formula; symmetry; system; experiment; functional; result
GaAl7Sb8; Cm; -; -; r²SCAN; "cell length a 14.47 Å; unit-cell parameter b 4.368 Å; lattice parameter c 15.11 Å"
tetragonal AlGa₃Co₄; P4/mmm; -; -; GGA-PBEsol; "cell length a 2.838 Å; lattice parameter c 11.32 Å; theoretical density 8.593 g cm⁻³; average nearest-neighbour interatomic distance 2.453 Å; minimum atomic pair distance r_min 2.448 Å"
monoclinic AgCr₂S₄; C2/m; -; -; r²SCAN; "cell length a 13.65 Å; unit-cell parameter b 3.494 Å; lattice parameter c 5.969 Å; theoretical density 4.383 g cm⁻³; average nearest-neighbour interatomic distance 2.397 Å; conventional unit cell angle β 115.2 deg"
tetragonal Ag₂Pd₉Nb; P4/mmm; substitutional Au on the Pd site (Au(Pd)) (site 1 of 4), 1 in 18; -; r²SCAN; "cell length a 3.974 Å; lattice parameter c 11.81 Å; average distance from the impurity site to the 12 nearest atoms 2.771 Å; atomic volume change ΔΩ/Ω0 0.771 %"
monoclinic Sn₄Au₂Pd; C2/m; -; -; r²SCAN; "cell length a 12.93 Å; unit-cell parameter b 4.206 Å; lattice parameter c 6.891 Å; theoretical density 10.04 g cm⁻³; average nearest-neighbour interatomic distance 2.735 Å; conventional unit cell angle β 120.7 deg"
Zr4C2SiSn; P-6m2; -; -; r²SCAN; "cell length a 3.351 Å; lattice parameter c 14.11 Å"
HgIn4As4Se; R3m; -; -; r²SCAN; "cell length a 4.327 Å; lattice parameter c 53.14 Å; theoretical density 6.006 g cm⁻³; average nearest-neighbour interatomic distance 2.623 Å; minimum atomic pair distance r_min 2.569 Å"
tetragonal SnCuPd₂; P4/mmm; -; -; r²SCAN; "cell length a 3.972 Å; lattice parameter c 7.812 Å"
tetragonal Ga₂GeTe; I4̄2d; -; -; HSE; "cell length a 5.979 Å; lattice parameter c 11.98 Å; theoretical density 5.269 g cm⁻³; average nearest-neighbour interatomic distance 2.524 Å; minimum atomic pair distance r_min 2.450 Å"
monoclinic Al₅InN₃As₃; Cm; -; -; r²SCAN; "cell length a 13.32 Å; unit-cell parameter b 3.628 Å; lattice parameter c 8.568 Å; conventional unit cell angle β 104.6 deg"
orthorhombic P₄N₆O; Pnnm; substitutional As on the P site (As(P)) (next to 4 N), 1 in 16; -; r²SCAN; "cell length a 6.143 Å; unit-cell parameter b 6.883 Å; lattice parameter c 6.874 Å; average distance from the impurity site to the 4 nearest atoms 1.754 Å; atomic volume change ΔΩ/Ω0 1.331 %"
orthorhombic PbIr; Cmcm; -; -; r²SCAN; "cell length a 4.147 Å; unit-cell parameter b 7.187 Å; lattice parameter c 5.665 Å; theoretical density 15.71 g cm⁻³; average nearest-neighbour interatomic distance 2.782 Å; average distance between Pb and its 6 nearest neighbours 2.782 Å"
tetragonal SnCu₂BeTe₄; I4̄; substitutional S on the Te site (S(Te)), 1 in 16; -; r²SCAN; "cell length a 5.987 Å; lattice parameter c 11.81 Å; average distance from the impurity site to the 4 nearest atoms 2.334 Å; atomic volume change ΔΩ/Ω0 -2.261 %"
triclinic Cu₃K₂Ge₅O₁₄; P1̄; -; a = 6.186, b = 7.148, c = 7.849 Å (single crystal, single-crystal X-ray diffraction, on the paper's own axes); r²SCAN; "cell length a 6.236 Å; unit-cell parameter b 7.184 Å; lattice parameter c 7.855 Å"
Fe4NiGa2; C2/m; -; -; GGA-PBEsol; "cell length a 6.910 Å; unit-cell parameter b 3.985 Å; lattice parameter c 6.258 Å; theoretical density 8.736 g cm⁻³; average nearest-neighbour interatomic distance 2.417 Å; average distance between Ga and its 14 nearest neighbours 2.639 Å"
monoclinic Rh₁₁NiMg₁₀P₂; Cm; -; -; r²SCAN; "cell length a 7.509 Å; unit-cell parameter b 12.79 Å; lattice parameter c 7.511 Å"
berndtite (tin disulfide); P3̄m1; -; a = 3.638 Å (2H); r²SCAN+D3(BJ); "cell length a 3.658 Å; lattice parameter c 5.938 Å"
alpha-copper gallium oxide; -; substitutional Sb on the Ga site (Sb(Ga)), 25% Sb; -; HSE; "cell length a 3.140 Å; lattice parameter c 17.17 Å; average distance from the impurity site to the 6 nearest atoms 2.233 Å; atomic volume change ΔΩ/Ω0 10.73 %"
hexagonal Ag₃Pd₂Mg₃; P6̄2m; substitutional Cd on the Mg site (Cd(Mg)), 1 in 9; -; r²SCAN; "cell length a 7.296 Å; lattice parameter c 2.990 Å; average distance from the impurity site to the 12 nearest atoms 2.909 Å; atomic volume change ΔΩ/Ω0 0.509 %"
tetragonal Zn₄Zr₃Se; I4/mcm; substitutional In on the Zn site (In(Zn)), 1 in 16; -; r²SCAN; "cell length a 7.427 Å; lattice parameter c 10.34 Å; average distance from the impurity site to the 3 nearest atoms 2.612 Å; atomic volume change ΔΩ/Ω0 1.511 %"
trigonal Pt₄S₂Se₅Te; P3m1; -; -; r²SCAN+D3(BJ); "cell length a 3.724 Å; lattice parameter c 20.73 Å"
BaPr2ZnO5; I4/mcm; Rb substituting for Ba, 1 in 4; -; GGA-PBEsol; "cell length a 6.665 Å; lattice parameter c 11.48 Å; average distance from the impurity site to the 10 nearest atoms 2.967 Å; atomic volume change ΔΩ/Ω0 -0.110 %"
Sn3SiGe4; Pmm2; Sb substituting for Sn (next to 2 Ge and 2 Sn), 1 in 12; -; GGA-PBEsol; "cell length a 4.220 Å; unit-cell parameter b 4.247 Å; lattice parameter c 11.98 Å; average distance from the impurity site to the 4 nearest atoms 2.746 Å; atomic volume change ΔΩ/Ω0 0.569 %"
BaPtPd2Ga4; R-3m; Al substituting for Ga (13-fold site), 1 in 16; -; r²SCAN; "cell length a 4.301 Å; lattice parameter c 29.47 Å; average distance from the impurity site to the 13 nearest atoms 2.827 Å; atomic volume change ΔΩ/Ω0 -0.054 %"